compound & space group & system & method & remark & result & lab value \\
\hline
tetragonal GeO$_4$W & I$\bar{4}$m2 & - & PET-OMAD-S (machine-learned potential) & - & softest optical mode frequency at q = 0 (negative if unstable) 21.32 cm^-1 & - \\
MgN2 & I4/mmm & - & GGA-PBEsol & - & softest optical mode frequency at q = 0 (negative if unstable) 182.6 cm^-1 & - \\
trigonal BN$_3$ScY & P3m1 & - & PET-MAD-S 1.6 (machine-learned potential) & - & softest optical mode frequency at q = 0 (negative if unstable) -530.8 cm^-1 & - \\
tetragonal GeSiSn$_2$ & P$\bar{4}$m2 & at 3 GPa & GFN1-xTB (tight binding) & - & softest optical mode frequency at q = 0 (negative if unstable) -34.58 cm^-1 & - \\
trigonal BIn$_3$P$_3$Sb & P3m1 & - & PET-OMat-S (machine-learned potential) & - & softest optical mode frequency at q = 0 (negative if unstable) 28.65 cm^-1 & - \\
Ta2O5 & Cmmm & - & GGA-PBE & - & softest optical mode frequency at q = 0 (negative if unstable) -28.09 cm^-1; mean high-frequency relative permittivity 5.455 & Ta2O5 (phase not stated): electronic permittivity 4.84 (refractive index squared) \\
hexagonal Bi$_2$ScAlO$_6$ (bismuth scandium aluminum oxide) & P$\bar{6}$m2 & - & GGA-PBEsol & - & softest optical mode frequency at q = 0 (negative if unstable) 47.95 cm^-1; mean high-frequency relative permittivity 5.680; directionally averaged long-wavelength refractive index 2.383 & - \\
TiCoAgAl & P4mm & -1.2% biaxial strain in the (001) plane & EAM (force field) & doubtful: it relaxed to a cell whose proportions differ from the given one's by over 8% & softest optical mode frequency at q = 0 (negative if unstable) 88.33 cm^-1 & - \\
antiperovskite Sr3SnO & Pm-3m & -1% uniaxial strain along [110] & PET-MAD-S 1.6 (machine-learned potential) & - & softest optical mode frequency at q = 0 (negative if unstable) 88.03 cm^-1 & - \\
NaO & P-62m & - & GGA-PBEsol & - & softest optical mode frequency at q = 0 (negative if unstable) 148.3 cm^-1; mean high-frequency relative permittivity 2.506; directionally averaged long-wavelength refractive index 1.583; Δn (n$_e$ − n$_o$) 0.137 & - \\
ZrSe$_2$ (zirconium diselenide) & - & 2D form, +1.5% uniaxial strain in its plane, at right angles to a shortest lattice vector & GGA-PBEsol & - & softest optical mode frequency at q = 0 (negative if unstable) 102.5 cm^-1 & - \\
cubic intermetallic Mo$_2$Co & Fm$\bar{3}$m & - & SevenNet-l3i5 (machine-learned potential) & not the ground state & softest optical mode frequency at q = 0 (negative if unstable) 86.03 cm^-1 & - \\
orthorhombic As$_2$Ga$_3$P & Imm2 & - & GGA-PBEsol & - & softest optical mode frequency at q = 0 (negative if unstable) 75.84 cm^-1 & - \\
rhombohedral NaLuS$_2$ (sodium lutetium sulfide) & R$\bar{3}$m & - & PET-OMat-S (machine-learned potential) & - & softest optical mode frequency at q = 0 (negative if unstable) 113.5 cm^-1 & - \\
hexagonal Ba$_2$Br$_2$CsP & P$\bar{6}$m2 & - & SevenNet-l3i5 (machine-learned potential) & - & softest optical mode frequency at q = 0 (negative if unstable) 27.24 cm^-1 & - \\
tetragonal intermetallic W$_4$Ta$_3$ & I4mm & - & MACE-MPA-0 (machine-learned potential) & - & softest optical mode frequency at q = 0 (negative if unstable) 22.44 cm^-1 & - \\
orthorhombic calcium chloride & Pnnm & - & DFT-LDA & - & softest optical mode frequency at q = 0 (negative if unstable) 62.47 cm^-1 & - \\
rhombohedral TlBiS$_2$ (thallium bismuth sulfide) & R$\bar{3}$m & -3.6% uniaxial strain along [11-20] & DFT-LDA & - & softest optical mode frequency at q = 0 (negative if unstable) 51.35 cm^-1 & - \\
2H-CuAlO2 & P63/mmc & at 4 GPa & GGA-PBEsol & - & softest optical mode frequency at q = 0 (negative if unstable) 70.52 cm^-1; mean high-frequency relative permittivity 5.709 & CuAlO2 (R-3m) at ambient pressure: electronic permittivity 3.6 (single crystal, along c, refractive index from interference fringes) \\
rhombohedral In$_2$Ga$_3$P$_5$ (indium gallium phosphide) & R3m & at 6 GPa & GGA-PBEsol & - & softest optical mode frequency at q = 0 (negative if unstable) 36.19 cm^-1 & - \\
orthorhombic intermetallic FePtNi$_6$ & Pmm2 & - & PET-OMat-S (machine-learned potential) & - & softest optical mode frequency at q = 0 (negative if unstable) 116.5 cm^-1 & - \\
WGe2 & I4/mmm & at 4.5 GPa & GGA-PBE & - & softest optical mode frequency at q = 0 (negative if unstable) 170.7 cm^-1 & - \\
WMoSe$_4$ (tungsten molybdenum selenide) & - & 2D form, +1.6% uniaxial strain along a shortest lattice vector & Stillinger-Weber (force field) & - & softest optical mode frequency at q = 0 (negative if unstable) 121.9 cm^-1 & - \\
monoclinic PdCo$_2$NiSi$_8$ (palladium cobalt nickel silicide) & C2/m & - & MACE-MPA-0 (machine-learned potential) & - & softest optical mode frequency at q = 0 (negative if unstable) 68.78 cm^-1 & - \\
infinite-layer CaCoO$_2$ & P4/mmm & - & GGA-PBE & - & softest optical mode frequency at q = 0 (negative if unstable) 185.2 cm^-1 & - \\
orthorhombic MgHg$_2$ZnTe$_4$ (magnesium mercury zinc telluride) & Pmm2 & - & GGA-PBEsol & - & softest optical mode frequency at q = 0 (negative if unstable) 19.21 cm^-1 & - \\
ω-titanium & - & at 4 GPa & rev-vdW-DF2 & - & softest optical mode frequency at q = 0 (negative if unstable) 130.9 cm^-1 & - \\
hunchunite (Au$_2$Pb) & - & - & PET-OMAD-S (machine-learned potential) & - & softest optical mode frequency at q = 0 (negative if unstable) -33.64 cm^-1 & - \\
trigonal Cd$_2$S$_3$SeZn$_2$ & P3m1 & - & GGA-PBEsol & - & softest optical mode frequency at q = 0 (negative if unstable) 32.19 cm^-1 & - \\
tetragonal BrClCs$_2$ & P4/mmm & +3.6% biaxial strain in the (001) plane & r²SCAN & - & softest optical mode frequency at q = 0 (negative if unstable) 31.65 cm^-1 & - \\
Rb5PI2 & P4/mmm & - & GGA-PBEsol & - & softest optical mode frequency at q = 0 (negative if unstable) -30.85 cm^-1 & - \\
tetragonal AsBaBiNi$_2$ & I4mm & - & MACE-MPA-0 (machine-learned potential) & - & softest optical mode frequency at q = 0 (negative if unstable) -52.27 cm^-1 & - \\